Calculated properties

We ran DFT (r2SCAN) on monoclinic iron cobalt silicide FeCo3Si2 (space group C2/m) and found that its net moment is 0.97 μB/atom.
We ran PET-MAD-S 1.6 (machine-learned potential) on CaPdAs (space group P-6m2) and found that its energy of formation is -1.06 eV/atom.
When cubic AuGeSb (space group F-43m) is calculated with RPA@r2SCAN, the energy of formation is 0.21 eV/atom.
We ran PET-MAD-S 1.6 (machine-learned potential) on orthorhombic tantalum vanadium carbide TaV2C2 (space group Immm) and found that its lowest optical phonon at the zone centre (negative if imaginary) is 114.0 cm⁻¹.
When perovskite SrFeO3 (biaxially strained by +1% in the (111) plane) is calculated with hybrid DFT (HSE06), the density of states within about 0.2 eV of the Fermi level is 0.068 states/eV per atom, the spin polarisation near the Fermi level is 100 % and the largest spin moment on one atom is 3.702 μB. Measurements on SrFeO3 (Pm-3m) find an ordered moment of 2.96 μB (for Fe, at 2 K, by neutron diffraction, on a single crystal).
When orthorhombic barium scandium niobium oxide Ba2ScNbO6 (space group Amm2) (biaxially strained by -4.5% in the (010) plane) is calculated with DFT (PBEsol) (remark: doubtful), the static permittivity is 34.2. Experimentally, unstrained Ba2ScNbO6 (phase not stated) has a static permittivity of 35.7 (ceramic, microwave).
We ran DFT (PBEsol) on orthorhombic Fe-Al compound Fe5Al3 (space group Cmmm) and found that its density of states within about 0.2 eV of the Fermi level is 0.967 states/eV per atom, its spin polarisation near the Fermi level is -32.79 % and its largest spin moment on one atom is 2.007 μB.
We ran GLLB-SC on monoclinic Sn2BiScSe2S3 (space group Cm) (biaxially strained by +3.6% in the (001) plane) and found that its computed smallest direct gap is 1.444 eV.
We ran B1WC on monoclinic Cd3S2Te (space group Cc) (remark: doubtful: it includes the strain energy of another functional's geometry) and found that its energy relative to the Imm2 order is -2.023 meV/atom.
When monoclinic NbPtS2Se2 (space group Pm) (under an applied pressure of 3 GPa) is calculated with GFN1-xTB (tight binding) (remark: doubtful: it relaxed to a cell whose proportions differ from the given one's by over 8%), the density of states within about 0.2 eV of the Fermi level is 0.623 states/eV per atom.
When FeGe2 (space group I4/mcm) is calculated with DFT (PBEsol), the net moment is 0.35 μB/atom.
We ran DFT (r2SCAN) on monoclinic indium oxide In2O3 (space group C2/m) (under an applied pressure of 8 GPa) and found that its longest distance from In to its first shell of neighbours is 2.420 Å and its change in volume is -4.038 %.